Relaxed structures from a DFT study of Ag on Ti's site in Pb2ZrTiO6 (R3m)

They can include metastable forms and reference structures, such as a clean host or a free molecule. Learned potentials proposed many of the starting structures, and made any amorphous part.

A periodic cell (AgO78Pb26Ti12Zr13, charge -1, atomic moments summing to 1.9 μB), relaxed in r2SCAN:
130
Lattice="11.4679 -3.3105 4.7477 8.6009 1.6552 -9.4954 2.867 8.2762 9.4954" pbc="T T T"
O 10.121 2.222 -7.715
Ag 8.578 1.662 -6.335
O 10.023 0.522 -5.282
O 15.674 0.731 -5.327
O 12.834 0.926 -5.321
O 6.871 0.97 -5.285
O 8.831 3.486 -5.285
Pb 11.367 3.332 -4.805
Zr 11.464 0.005 -3.852
Zr 17.129 0.037 -3.903
Zr 8.568 4.983 -3.848
O 18.795 -0.597 -2.978
O 13.076 -0.734 -2.866
O 5.51 1.752 -2.856
O 11.283 1.769 -2.876
O 17.021 1.785 -2.876
O 7.128 3.951 -2.874
O 12.869 3.956 -2.855
O 10.188 4.271 -2.852
O 15.764 -1.001 -2.832
Pb 11.42 6.622 -2.466
Pb 8.587 1.639 -2.448
Pb 14.32 1.687 -2.443
Ti 14.312 -1.648 -1.485
Ti 5.715 3.323 -1.504
Ti 11.453 3.304 -1.503
Ti 17.18 3.317 -1.501
O 3.001 0.018 -0.606
O 8.697 0.003 -0.581
O 14.444 0.003 -0.552
O 7.082 2.373 -0.583
O 12.806 2.365 -0.569
O 18.547 2.424 -0.563
O 4.216 2.621 -0.565
O 9.942 2.592 -0.589
O 15.661 2.619 -0.575
O 11.586 4.951 -0.559
O 17.267 4.979 -0.563
O 9.939 7.308 -0.603
O 12.819 7.562 -0.555
Pb 17.205 -0.07 -0.055
Pb 5.729 -0.02 -0.047
Pb 11.454 0.005 -0.037
Pb 8.558 4.957 -0.039
Pb 14.349 4.952 -0.039
Zr 2.889 1.698 0.849
Zr 14.325 1.649 0.884
Zr 8.58 1.654 0.867
Zr 11.449 6.565 0.852
Zr 17.179 6.627 0.888
O 11.164 8.324 1.775
O 11.307 -1.547 1.878
O 7.15 0.648 1.871
O 12.862 0.673 1.881
O 4.461 0.908 1.86
O 10.177 0.919 1.857
O 15.907 0.923 1.895
O 2.688 3.398 1.921
O 8.426 3.396 1.872
O 14.165 3.413 1.862
O 19.872 3.441 1.882
O 9.972 5.612 1.865
O 15.737 5.613 1.886
O 7.272 5.827 1.881
O 13.021 5.882 1.927
O 18.765 5.884 1.887
Pb 14.33 -1.671 2.282
Pb 8.573 -1.637 2.286
Pb 5.736 3.341 2.309
Pb 11.448 3.284 2.311
Pb 17.163 3.314 2.301
Pb 8.612 8.298 2.31
Pb 14.279 8.31 2.309
Ti 5.692 0.017 3.236
Ti 8.583 4.978 3.25
Ti 11.445 0.004 3.254
Ti 14.312 4.97 3.257
Ti 20.039 4.967 3.256
O 9.923 -0.689 4.139
O 12.805 -0.916 4.195
O 17.33 1.649 4.184
O 5.842 1.66 4.171
O 11.55 1.666 4.181
O 4.214 4.049 4.186
O 9.953 4.036 4.172
O 15.685 3.98 4.165
O 7.093 4.226 4.184
O 12.833 4.221 4.191
O 18.546 4.252 4.19
O 8.668 6.609 4.184
O 14.513 6.551 4.249
O 20.174 6.622 4.186
Pb 8.565 1.702 4.698
Pb 14.295 1.698 4.711
Pb 5.715 6.63 4.703
Pb 17.157 6.612 4.706
Pb 11.487 6.694 4.702
Zr 5.685 3.315 5.624
Zr 11.435 3.33 5.635
Zr 17.179 3.314 5.629
Zr 8.567 8.263 5.644
O 15.722 2.311 6.609
O 9.962 2.366 6.628
O 7.279 2.571 6.625
O 13.024 2.556 6.628
O 5.564 5.059 6.635
O 11.32 5.072 6.64
O 17.012 5.069 6.622
O 7.116 7.245 6.627
O 4.436 7.531 6.619
O 10.179 7.533 6.62
O 12.892 7.263 6.654
Pb 14.315 4.986 7.046
Pb 11.437 -0.023 7.058
Pb 8.551 4.947 7.053
Ti 14.302 1.673 8.007
Ti 5.707 6.62 8.003
Ti 11.447 6.604 7.998
O 14.46 3.342 8.916
O 7.081 5.694 8.934
O 9.942 5.907 8.927
O 15.646 5.94 8.92
O 12.837 1.037 8.995
O 12.795 5.687 8.954
O 18.457 5.655 8.986
Pb 11.451 3.308 9.454
Zr 14.312 4.973 10.372
O 12.87 3.96 11.367
O 8.458 6.729 11.362
Pb 14.31 4.971 14.177

A periodic cell (AgO78Pb26Ti12Zr13, charge +1), relaxed in r2SCAN:
130
Lattice="11.4679 -3.3105 4.7477 8.6009 1.6552 -9.4954 2.867 8.2762 9.4954" pbc="T T T"
O 10.057 2.299 -7.619
Ag 8.604 1.663 -6.394
O 9.961 0.671 -5.311
O 15.737 0.745 -5.316
O 12.859 0.905 -5.328
O 7.063 0.967 -5.331
O 8.764 3.338 -5.312
Pb 11.425 3.341 -4.801
Zr 11.499 0.01 -3.864
Zr 17.148 0.038 -3.902
Zr 8.594 4.992 -3.857
O 15.746 -0.957 -2.861
O 13.045 -0.775 -2.873
O 18.815 -0.715 -2.907
O 5.62 1.762 -2.872
O 11.362 1.772 -2.875
O 17.128 1.767 -2.873
O 7.135 4.005 -2.864
O 12.875 4.013 -2.854
O 10.184 4.204 -2.869
Pb 8.631 1.644 -2.463
Pb 11.446 6.627 -2.462
Pb 14.34 1.696 -2.429
Ti 14.351 -1.647 -1.49
Ti 5.757 3.31 -1.51
Ti 11.474 3.307 -1.507
Ti 17.209 3.322 -1.497
O 2.963 0.003 -0.57
O 8.696 0.008 -0.58
O 14.429 0.004 -0.563
O 7.125 2.419 -0.568
O 12.857 2.409 -0.569
O 18.612 2.418 -0.576
O 4.25 2.558 -0.562
O 9.992 2.564 -0.58
O 15.727 2.575 -0.571
O 17.285 4.975 -0.567
O 10.02 7.397 -0.577
O 12.864 7.538 -0.561
O 11.556 4.974 -0.546
Pb 17.219 -0.028 -0.052
Pb 5.752 -0.02 -0.044
Pb 11.477 0.008 -0.04
Pb 8.587 4.948 -0.033
Pb 14.374 4.962 -0.04
Zr 2.904 1.677 0.849
Zr 8.601 1.655 0.87
Zr 14.342 1.653 0.883
Zr 11.475 6.574 0.85
Zr 17.225 6.619 0.882
O 11.295 8.381 1.848
O 11.386 -1.561 1.881
O 7.154 0.666 1.877
O 12.87 0.7 1.886
O 4.458 0.867 1.871
O 10.17 0.855 1.871
O 15.908 0.879 1.884
O 2.786 3.399 1.886
O 8.517 3.408 1.872
O 14.253 3.421 1.868
O 19.985 3.408 1.884
O 9.989 5.675 1.872
O 15.739 5.676 1.876
O 7.293 5.819 1.883
O 13.037 5.847 1.895
O 18.801 5.845 1.883
Pb 14.362 -1.661 2.292
Pb 8.623 -1.609 2.28
Pb 5.742 3.332 2.312
Pb 11.462 3.294 2.317
Pb 17.183 3.288 2.311
Pb 8.566 8.251 2.286
Pb 14.391 8.251 2.285
Ti 5.724 0.022 3.236
Ti 11.481 0.005 3.25
Ti 14.335 4.964 3.246
Ti 8.612 4.973 3.251
Ti 20.068 4.977 3.256
O 12.856 -0.908 4.192
O 10.008 -0.783 4.17
O 5.834 1.656 4.176
O 11.541 1.654 4.18
O 17.294 1.66 4.174
O 4.276 4.078 4.176
O 10.002 4.069 4.176
O 15.744 4.076 4.171
O 7.146 4.204 4.185
O 12.882 4.195 4.182
O 18.608 4.227 4.187
O 8.68 6.636 4.17
O 14.439 6.622 4.19
O 20.212 6.616 4.195
Pb 8.605 1.708 4.71
Pb 14.33 1.659 4.709
Pb 5.751 6.612 4.714
Pb 17.184 6.593 4.699
Pb 11.502 6.669 4.695
Zr 5.729 3.317 5.63
Zr 11.476 3.336 5.627
Zr 17.202 3.309 5.626
Zr 8.604 8.267 5.633
O 9.996 2.374 6.624
O 15.725 2.356 6.616
O 7.304 2.517 6.626
O 13.026 2.498 6.628
O 5.663 5.076 6.621
O 11.409 5.072 6.637
O 17.113 5.074 6.615
O 7.154 7.334 6.626
O 12.884 7.327 6.627
O 4.453 7.488 6.627
O 10.187 7.49 6.611
Pb 11.45 0.061 7.036
Pb 8.599 4.97 7.064
Pb 14.339 4.973 7.053
Ti 14.337 1.66 7.993
Ti 5.728 6.62 8.008
Ti 11.483 6.623 7.989
O 12.876 0.901 8.943
O 14.427 3.316 8.917
O 7.14 5.73 8.925
O 12.861 5.72 8.937
O 18.594 5.726 8.935
O 10.001 5.875 8.925
O 15.729 5.879 8.917
Pb 11.498 3.343 9.455
Zr 14.358 4.972 10.363
O 12.899 3.992 11.369
O 8.5 6.72 11.369
Pb 14.282 4.977 14.064

A periodic cell (AgO78Pb26Ti12Zr13, charge -2, atomic moments summing to 1 μB), relaxed in r2SCAN:
130
Lattice="11.4679 -3.3105 4.7477 8.6009 1.6552 -9.4954 2.867 8.2762 9.4954" pbc="T T T"
O 10.236 2.115 -7.885
Ag 8.575 1.682 -6.246
O 10.051 0.484 -5.271
O 15.659 0.737 -5.29
O 12.827 0.946 -5.311
O 6.606 0.997 -5.292
O 8.893 3.537 -5.274
Pb 11.366 3.345 -4.803
Zr 17.141 0.026 -3.876
Zr 11.466 0.007 -3.844
Zr 8.562 4.989 -3.833
O 18.825 -0.546 -2.974
O 13.105 -0.698 -2.865
O 11.258 1.769 -2.865
O 17.005 1.786 -2.857
O 7.136 3.915 -2.878
O 12.857 3.942 -2.853
O 15.798 -1.022 -2.764
O 5.449 1.737 -2.822
O 10.186 4.286 -2.83
Pb 8.604 1.653 -2.429
Pb 14.315 1.666 -2.429
Pb 11.436 6.641 -2.449
Ti 14.288 -1.668 -1.463
Ti 5.717 3.337 -1.507
Ti 11.457 3.32 -1.498
Ti 17.172 3.315 -1.481
O 3.094 0.044 -0.684
O 8.693 0.004 -0.57
O 7.073 2.368 -0.571
O 12.801 2.367 -0.56
O 9.936 2.607 -0.58
O 15.654 2.626 -0.554
O 4.216 2.669 -0.568
O 9.919 7.303 -0.58
O 14.447 -0.004 -0.526
O 18.546 2.429 -0.55
O 11.607 4.961 -0.549
O 17.256 4.978 -0.541
O 12.812 7.613 -0.514
Pb 17.183 -0.099 -0.081
Pb 5.739 0 -0.044
Pb 11.448 0.015 -0.034
Pb 8.554 4.969 -0.028
Pb 14.345 4.961 -0.031
Zr 2.919 1.725 0.833
Zr 8.578 1.665 0.88
Zr 14.323 1.652 0.894
Zr 11.446 6.587 0.873
Zr 17.167 6.638 0.903
O 11.117 8.313 1.827
O 11.287 -1.532 1.881
O 7.171 0.644 1.899
O 12.85 0.693 1.895
O 4.496 0.937 1.856
O 10.176 0.938 1.867
O 15.899 0.946 1.918
O 8.414 3.393 1.893
O 14.15 3.418 1.868
O 19.856 3.447 1.904
O 9.968 5.599 1.867
O 15.737 5.608 1.914
O 7.254 5.809 1.896
O 18.749 5.886 1.899
O 2.653 3.387 1.958
O 13.017 5.899 1.955
Pb 14.35 -1.661 2.255
Pb 8.57 -1.625 2.306
Pb 5.739 3.346 2.323
Pb 11.453 3.292 2.323
Pb 17.153 3.323 2.301
Pb 8.651 8.307 2.297
Pb 14.239 8.371 2.287
Ti 5.693 0.017 3.253
Ti 11.441 0.007 3.265
Ti 8.577 4.979 3.264
Ti 14.315 4.984 3.278
Ti 20.031 4.97 3.271
O 9.896 -0.664 4.143
O 12.793 -0.902 4.209
O 5.842 1.669 4.183
O 11.535 1.672 4.193
O 17.347 1.658 4.188
O 15.673 3.949 4.17
O 4.201 4.049 4.199
O 9.945 4.035 4.185
O 7.09 4.227 4.215
O 12.825 4.222 4.202
O 18.528 4.258 4.203
O 8.667 6.601 4.19
O 20.134 6.624 4.21
O 14.535 6.505 4.321
Pb 11.487 -3.299 4.737
Pb 8.554 1.69 4.708
Pb 14.29 1.709 4.714
Pb 5.706 6.63 4.695
Pb 17.167 6.627 4.727
Pb 11.503 6.691 4.705
Zr 5.68 3.316 5.642
Zr 11.425 3.328 5.642
Zr 17.175 3.314 5.642
Zr 8.546 8.25 5.667
O 15.712 2.301 6.61
O 9.947 2.377 6.64
O 7.266 2.574 6.649
O 13.011 2.559 6.639
O 11.312 5.078 6.641
O 16.981 5.072 6.637
O 7.103 7.141 6.608
O 4.432 7.542 6.611
O 10.188 7.551 6.619
O 5.501 5.028 6.683
O 12.904 7.254 6.679
Pb 14.29 4.996 7.044
Pb 11.443 -0.033 7.064
Pb 8.551 4.934 7.059
Ti 14.287 1.677 8.023
Ti 5.72 6.63 7.998
Ti 11.436 6.607 8.008
O 14.455 3.358 8.92
O 9.919 5.914 8.928
O 15.557 5.989 8.901
O 12.834 1.082 9.035
O 7.061 5.686 8.959
O 12.754 5.673 8.973
O 18.284 5.597 9.097
Pb 11.438 3.308 9.472
Zr 14.299 4.982 10.384
O 12.854 3.969 11.384
O 8.469 6.743 11.375

A periodic cell (AgO78Pb26Ti12Zr13, atomic moments summing to 1 μB), relaxed in r2SCAN:
130
Lattice="11.4679 -3.3105 4.7477 8.6009 1.6552 -9.4954 2.867 8.2762 9.4954" pbc="T T T"
O 10.102 2.209 -7.784
Ag 8.558 1.659 -6.367
O 9.941 0.66 -5.288
O 15.671 0.734 -5.293
O 12.807 0.917 -5.32
O 6.834 0.968 -5.27
O 8.779 3.361 -5.318
Pb 11.372 3.315 -4.802
Zr 11.439 0 -3.864
Zr 17.135 0.016 -3.891
Zr 8.549 4.976 -3.859
O 13.013 -0.756 -2.876
O 18.772 -0.695 -2.895
O 11.283 1.754 -2.86
O 17.029 1.755 -2.866
O 7.105 3.937 -2.886
O 12.83 3.971 -2.852
O 10.143 4.214 -2.863
O 15.724 -0.996 -2.842
O 5.485 1.739 -2.842
Pb 8.593 1.65 -2.454
Pb 14.298 1.67 -2.435
Pb 11.414 6.64 -2.447
Ti 14.28 -1.665 -1.487
Ti 5.706 3.318 -1.51
Ti 11.432 3.309 -1.502
Ti 17.156 3.298 -1.493
O 2.972 0.017 -0.617
O 8.663 -0.01 -0.564
O 14.386 -0.01 -0.557
O 7.06 2.383 -0.565
O 12.795 2.395 -0.56
O 18.541 2.398 -0.563
O 4.2 2.612 -0.574
O 9.932 2.581 -0.574
O 15.656 2.584 -0.569
O 17.241 4.957 -0.558
O 9.927 7.352 -0.559
O 11.535 4.976 -0.549
O 12.788 7.592 -0.536
Pb 17.179 -0.064 -0.058
Pb 5.736 -0.031 -0.04
Pb 11.44 0.001 -0.038
Pb 14.301 4.944 -0.037
Pb 8.538 4.962 -0.035
Zr 2.904 1.704 0.839
Zr 14.304 1.645 0.883
Zr 8.563 1.652 0.873
Zr 11.417 6.594 0.864
Zr 17.157 6.61 0.892
O 11.289 -1.561 1.878
O 7.125 0.653 1.886
O 12.829 0.676 1.883
O 4.441 0.883 1.868
O 10.141 0.879 1.871
O 15.873 0.905 1.894
O 2.681 3.397 1.9
O 8.431 3.397 1.878
O 14.166 3.408 1.872
O 19.899 3.391 1.895
O 9.952 5.63 1.88
O 15.696 5.632 1.892
O 7.24 5.817 1.89
O 18.73 5.828 1.882
O 12.991 5.853 1.892
O 11.218 8.337 1.908
Pb 14.329 -1.659 2.272
Pb 8.569 -1.634 2.295
Pb 5.734 3.337 2.316
Pb 11.427 3.291 2.306
Pb 17.139 3.314 2.305
Pb 8.552 8.286 2.33
Pb 14.296 8.3 2.285
Ti 5.684 0.009 3.249
Ti 11.432 -0.002 3.251
Ti 8.56 4.969 3.258
Ti 14.283 4.975 3.253
Ti 20.019 4.973 3.268
O 12.79 -0.935 4.183
O 9.932 -0.743 4.171
O 5.805 1.65 4.182
O 11.525 1.649 4.183
O 17.282 1.659 4.174
O 9.931 4.032 4.178
O 15.661 4.026 4.176
O 4.199 4.055 4.188
O 7.073 4.21 4.193
O 12.804 4.214 4.181
O 18.526 4.235 4.191
O 8.633 6.599 4.197
O 14.399 6.597 4.215
O 20.111 6.618 4.189
Pb 11.51 -3.273 4.613
Pb 8.545 1.68 4.706
Pb 14.278 1.703 4.701
Pb 5.687 6.617 4.711
Pb 17.162 6.606 4.709
Pb 11.451 6.657 4.708
Zr 5.669 3.306 5.636
Zr 11.413 3.321 5.627
Zr 17.153 3.309 5.629
Zr 8.545 8.252 5.659
O 9.95 2.345 6.632
O 15.684 2.326 6.618
O 7.256 2.531 6.626
O 12.984 2.525 6.626
O 11.305 5.065 6.633
O 17.012 5.067 6.62
O 7.077 7.24 6.623
O 12.846 7.284 6.638
O 4.388 7.501 6.626
O 10.136 7.503 6.638
O 5.543 5.043 6.657
Pb 11.448 0.04 7.044
Pb 14.276 4.977 7.046
Pb 8.546 4.929 7.062
Ti 14.292 1.658 8
Ti 5.702 6.617 8.003
Ti 11.419 6.61 8.001
O 12.802 0.939 8.947
O 14.382 3.312 8.926
O 7.062 5.695 8.948
O 12.781 5.687 8.941
O 9.933 5.875 8.934
O 15.625 5.9 8.913
O 18.439 5.654 8.978
Pb 11.42 3.312 9.466
Zr 14.284 4.965 10.37
O 12.829 3.971 11.379
O 8.458 6.71 11.381

A periodic cell (AgO78Pb26Ti12Zr13, charge -3), relaxed in r2SCAN:
130
Lattice="11.4679 -3.3105 4.7477 8.6009 1.6552 -9.4954 2.867 8.2762 9.4954" pbc="T T T"
Pb 8.559 1.667 -9.366
O 10.044 2.414 -7.744
Ag 8.202 1.974 -5.568
O 9.121 3.794 -5.371
O 10.109 0.528 -5.257
O 12.977 0.783 -5.213
Pb 11.408 3.306 -4.807
Zr 17.15 0.074 -3.897
Zr 11.482 -0.008 -3.839
Zr 8.607 5.027 -3.824
O 18.506 -1.038 -2.977
O 15.617 -0.85 -2.921
O 5.726 1.76 -2.909
O 11.411 1.779 -2.885
O 7.098 4.074 -2.896
O 12.978 -0.89 -2.772
O 17.163 1.762 -2.819
O 12.842 4.086 -2.803
O 10.159 4.182 -2.825
Pb 8.614 1.584 -2.405
Pb 14.362 1.682 -2.423
Pb 11.456 6.653 -2.415
Ti 14.352 -1.655 -1.484
Ti 5.764 3.331 -1.51
Ti 11.463 3.288 -1.507
Ti 17.225 3.314 -1.485
O 2.889 0 -0.579
O 14.421 0.015 -0.555
O 12.895 2.431 -0.583
O 4.344 2.469 -0.587
O 7.199 2.505 -0.59
O 10.026 2.454 -0.585
O 15.751 2.514 -0.559
O 17.156 4.987 -0.565
O 12.944 7.325 -0.584
O 10.011 7.422 -0.567
O 8.561 0.004 -0.543
O 18.616 2.529 -0.523
O 11.476 4.905 -0.528
Pb 11.462 -0.053 -0.016
Pb 5.728 -0.022 -0.011
Pb 17.11 0.039 -0.02
Pb 8.512 4.901 -0.017
Pb 14.343 4.966 -0.019
Zr 8.611 1.622 0.881
Zr 2.909 1.748 0.871
Zr 14.31 1.657 0.881
Zr 11.429 6.499 0.876
Zr 17.166 6.634 0.898
O 11.55 8.263 1.729
O 8.609 3.4 1.832
O 11.499 -1.545 1.898
O 4.37 0.771 1.896
O 10.122 0.774 1.896
O 12.798 0.802 1.883
O 15.865 0.81 1.892
O 7.038 0.873 1.873
O 14.307 3.394 1.858
O 20.02 3.478 1.911
O 7.197 5.663 1.904
O 15.703 5.67 1.912
O 18.678 5.757 1.89
O 2.736 3.405 2.01
O 12.978 5.729 1.962
O 9.894 5.792 1.979
Pb 8.766 8.435 2.198
Pb 13.882 8.538 2.215
Pb 8.526 -1.704 2.303
Pb 14.363 -1.693 2.335
Pb 5.816 3.248 2.318
Pb 11.468 3.226 2.348
Pb 17.16 3.362 2.31
Ti 5.662 -0.017 3.267
Ti 11.463 -0.025 3.278
Ti 8.574 4.979 3.279
Ti 14.326 5.001 3.272
Ti 20.041 4.963 3.259
O 7.179 -0.798 4.124
O 7.157 3.958 4.124
O 19.983 6.65 4.118
O 9.928 8.516 4.124
O 10.04 -0.826 4.206
O 12.939 -0.787 4.179
O 5.68 1.639 4.191
O 11.458 1.648 4.188
O 17.295 1.638 4.185
O 12.927 4.023 4.181
O 15.751 3.988 4.153
O 10.003 4.066 4.183
O 4.286 4.181 4.217
O 18.598 4.165 4.208
O 8.345 6.407 4.384
O 14.441 6.441 4.381
Pb 11.513 6.854 4.599
Pb 8.604 1.738 4.712
Pb 14.284 1.829 4.687
Pb 5.761 6.584 4.711
Pb 17.168 6.647 4.723
Zr 5.707 3.286 5.629
Zr 17.203 3.314 5.646
Zr 11.444 3.39 5.644
Zr 8.565 8.24 5.647
O 7.247 2.434 6.615
O 15.656 2.427 6.591
O 9.933 2.458 6.636
O 12.978 2.468 6.606
O 5.821 5.06 6.588
O 6.98 7.457 6.636
O 11.476 5.046 6.732
O 17.114 5.05 6.655
O 4.325 7.322 6.674
O 10.087 7.392 6.682
O 12.799 7.432 6.697
Pb 11.647 0.079 7.027
Pb 8.562 4.966 7.077
Pb 14.38 5.05 7.071
Ti 14.352 1.727 8.026
Ti 5.71 6.628 8.013
Ti 11.453 6.591 8
O 14.433 3.433 8.885
O 7.18 5.805 8.925
O 18.689 5.829 8.897
O 12.884 1.209 9.043
O 10.025 5.796 8.969
O 12.92 5.847 8.976
O 15.806 5.863 9.016
Pb 11.477 3.321 9.45
Zr 14.343 4.966 10.404
O 12.8 4.087 11.36
O 8.68 6.743 11.366

A periodic cell (AgO36Pb12Ti5Zr6, charge -3), relaxed in r2SCAN with forces of up to 0.11 eV/Å left:
60
Lattice="5.7339 -6.621 -4.7477 -2.867 8.2762 -4.7477 5.7339 6.621 4.7477" pbc="T T T"
Pb 2.894 1.651 -9.391
O 4.365 2.437 -7.737
Pb 2.944 4.53 -7.261
Ag 2.714 1.193 -5.533
O 4.742 0.93 -5.35
O 5.758 -1.641 -5.281
O 1.407 5.784 -5.29
O 7.191 5.752 -5.33
O 3.212 3.559 -5.247
O 4.338 6.09 -5.11
Pb 5.537 3.135 -4.951
Pb 2.909 8.21 -4.786
Zr 8.536 4.877 -3.934
Zr 5.782 -0.051 -3.845
Zr 2.849 4.99 -3.833
O 8.731 6.619 -2.983
O 7.318 9.275 -3.004
O 4.183 -0.864 -2.9
O 2.738 6.782 -2.872
O 4.368 8.863 -2.853
O 7.35 -0.773 -2.806
O 5.5 1.756 -2.845
O 1.419 3.964 -2.838
O 7.186 3.952 -2.789
O 4.419 4.275 -2.754
O 1.598 9.178 -2.791
Pb -0.351 6.723 -2.605
Pb 8.673 1.687 -2.467
Pb 5.608 6.724 -2.472
Pb 2.994 1.641 -2.421
Ti 8.576 -1.654 -1.474
Ti 2.926 -1.635 -1.513
Ti 0.031 3.342 -1.511
Ti 5.767 3.381 -1.53
Ti 2.804 8.236 -1.474
O 3.025 0.037 -0.574
O 8.777 0.067 -0.616
O 7.066 2.373 -0.556
O 4.256 2.641 -0.553
O 9.901 2.696 -0.597
O 4.086 7.089 -0.584
O 6.439 7.798 -0.615
O 4.323 12.463 -0.603
O 1.351 2.461 -0.516
O 5.937 4.941 -0.498
O 3.15 9.869 -0.549
O 1.529 7.556 -0.368
Pb 8.644 4.865 -0.079
Pb 2.883 5.056 -0.092
Pb 5.687 10.045 -0.127
Zr 8.567 1.664 0.821
Zr 2.98 1.737 0.867
Zr 5.716 6.66 0.905
O 4.26 5.56 1.82
O 4.443 10.818 1.85
O 8.488 3.433 1.856
O 7.238 5.815 1.913
O 2.724 3.372 2.023
O 5.5 8.357 1.971
Pb 5.794 3.539 2.262

A periodic cell (AgO36Pb12Ti5Zr6, charge -1, atomic moments summing to 1.9 μB), relaxed in r2SCAN with forces of up to 0.13 eV/Å left:
60
Lattice="5.7339 -6.621 -4.7477 -2.867 8.2762 -4.7477 5.7339 6.621 4.7477" pbc="T T T"
O 4.285 2.419 -7.698
Pb 2.846 4.928 -7.141
Ag 2.86 1.64 -6.33
O 5.713 -1.682 -5.287
O 2.897 3.458 -5.269
O 1.44 5.837 -5.278
O 4.311 5.834 -5.261
O 7.19 5.8 -5.32
O 4.457 0.81 -5.244
Pb 2.909 -1.586 -4.773
Pb 5.583 3.208 -4.809
Pb 0.036 3.279 -4.754
Zr 8.573 4.871 -3.904
Zr 5.769 -0.031 -3.842
Zr 2.851 4.972 -3.833
O 7.193 9.029 -2.972
O 4.206 -0.87 -2.857
O 5.725 1.732 -2.853
O 4.357 4.041 -2.852
O 1.332 4.067 -2.853
O 8.664 6.626 -2.946
O 1.512 9.003 -2.876
O 4.235 9.022 -2.861
O 7.282 -0.911 -2.85
O 7.065 4.066 -2.839
O 2.901 6.726 -2.841
Pb 8.652 1.644 -2.435
Pb 2.928 1.66 -2.444
Pb -0.084 6.667 -2.423
Pb 5.739 6.686 -2.405
Ti 2.867 -1.672 -1.488
Ti 8.592 -1.671 -1.483
Ti 0.006 3.304 -1.484
Ti 5.757 3.325 -1.518
Ti 2.852 8.251 -1.491
O 2.853 0.001 -0.599
O 8.606 0.014 -0.597
O 4.305 2.443 -0.585
O 1.439 2.48 -0.573
O 7.152 2.481 -0.552
O 10.021 2.488 -0.57
O 2.865 9.917 -0.592
O 4.319 12.369 -0.568
O 5.652 4.926 -0.542
O 1.471 7.411 -0.53
O 4.267 7.426 -0.527
O 7.05 7.355 -0.499
Pb 5.745 -0.024 -0.028
Pb 2.9 4.977 -0.037
Zr 2.914 1.673 0.841
Zr 8.558 1.684 0.846
Zr 5.739 6.601 0.896
O 2.877 3.389 1.898
O 8.663 3.404 1.889
O 4.216 5.698 1.889
O 7.219 5.657 1.897
O 5.691 8.343 1.912
O 4.371 10.653 1.868
Pb 5.721 3.374 2.318
Pb 5.732 6.585 4.696

A periodic cell (AgO78Pb26Ti12Zr13, charge -1, atomic moments summing to 1.9 μB), relaxed in r2SCAN with forces of up to 0.15 eV/Å left:
130
Lattice="11.4679 -3.3105 4.7477 8.6009 1.6552 -9.4954 2.867 8.2762 9.4954" pbc="T T T"
O 10.004 2.467 -7.71
Ag 8.596 1.666 -6.329
O 7.033 0.751 -5.26
O 10.187 0.804 -5.257
O 12.953 0.805 -5.289
O 15.782 0.852 -5.346
O 8.624 3.481 -5.269
Pb 11.358 3.247 -4.788
Zr 17.155 0.042 -3.904
Zr 11.482 -0.014 -3.847
Zr 8.599 4.994 -3.842
O 18.662 -0.864 -2.974
O 13.004 -0.896 -2.857
O 15.677 -0.871 -2.869
O 5.715 1.759 -2.851
O 17.2 1.777 -2.869
O 7.072 4.103 -2.859
O 10.117 4.089 -2.858
O 12.808 4.081 -2.86
O 11.478 1.751 -2.846
Pb 8.61 1.656 -2.427
Pb 14.338 1.676 -2.424
Pb 11.482 6.633 -2.442
Ti 14.33 -1.652 -1.49
Ti 5.743 3.33 -1.503
Ti 11.477 3.302 -1.507
Ti 17.201 3.324 -1.5
O 2.878 0.013 -0.59
O 8.592 0.001 -0.575
O 14.332 0.01 -0.571
O 4.301 2.504 -0.581
O 7.177 2.496 -0.578
O 10.029 2.476 -0.583
O 12.907 2.49 -0.559
O 15.755 2.501 -0.58
O 18.631 2.548 -0.552
O 11.465 4.96 -0.581
O 17.171 4.987 -0.579
O 10.032 7.449 -0.579
O 12.897 7.426 -0.593
Pb 5.747 -0.013 -0.029
Pb 11.476 0.015 -0.029
Pb 17.259 -0.036 -0.023
Pb 8.576 4.965 -0.02
Pb 14.357 4.961 -0.032
Zr 2.912 1.701 0.845
Zr 8.603 1.66 0.869
Zr 14.354 1.652 0.877
Zr 11.462 6.566 0.851
Zr 17.187 6.629 0.884
O 11.509 8.313 1.799
O 11.475 -1.542 1.871
O 4.396 0.782 1.872
O 7.088 0.778 1.86
O 10.13 0.791 1.863
O 12.816 0.788 1.864
O 15.865 0.776 1.87
O 2.864 3.433 1.884
O 8.595 3.404 1.872
O 14.354 3.399 1.883
O 20.063 3.449 1.89
O 7.239 5.719 1.875
O 9.937 5.734 1.88
O 12.989 5.715 1.873
O 15.688 5.724 1.882
O 18.706 5.742 1.867
Pb 8.604 -1.648 2.297
Pb 14.331 -1.65 2.301
Pb 5.744 3.323 2.325
Pb 11.473 3.309 2.321
Pb 17.189 3.33 2.315
Pb 14.277 8.313 2.339
Pb 8.62 8.317 2.352
Ti 5.715 0.009 3.242
Ti 11.468 0.01 3.248
Ti 8.595 4.973 3.255
Ti 14.331 4.971 3.251
Ti 20.067 4.974 3.252
O 20.037 6.645 4.148
O 10.024 -0.808 4.152
O 12.919 -0.805 4.153
O 5.742 1.666 4.162
O 11.469 1.669 4.174
O 17.202 1.667 4.182
O 7.163 4.114 4.172
O 10.032 4.129 4.17
O 12.898 4.123 4.169
O 15.768 4.127 4.179
O 4.313 4.17 4.169
O 18.621 4.15 4.177
O 8.551 6.59 4.206
O 14.354 6.596 4.2
Pb 8.595 1.698 4.714
Pb 14.322 1.696 4.722
Pb 5.741 6.611 4.712
Pb 17.201 6.614 4.716
Pb 11.455 6.698 4.731
Zr 5.7 3.296 5.621
Zr 11.463 3.332 5.628
Zr 17.207 3.321 5.632
Zr 8.586 8.272 5.655
O 7.239 2.441 6.616
O 9.93 2.468 6.62
O 12.99 2.463 6.622
O 15.674 2.457 6.619
O 5.721 5.059 6.613
O 11.467 5.079 6.619
O 17.194 5.066 6.633
O 4.371 7.393 6.626
O 7.048 7.377 6.627
O 10.103 7.381 6.65
O 12.809 7.4 6.639
Pb 11.471 -0.008 7.099
Pb 8.585 4.963 7.06
Pb 14.335 4.964 7.063
Ti 14.331 1.67 8.001
Ti 5.729 6.626 7.997
Ti 11.462 6.615 8
O 14.354 3.338 8.92
O 7.163 5.794 8.924
O 10.028 5.785 8.931
O 12.891 5.786 8.931
O 15.745 5.814 8.929
O 12.899 0.906 8.954
O 18.593 5.777 8.951
Pb 11.46 3.324 9.462
Zr 14.333 4.974 10.376
O 12.807 4.104 11.37
O 8.619 6.73 11.362
Pb 14.337 4.966 14.195
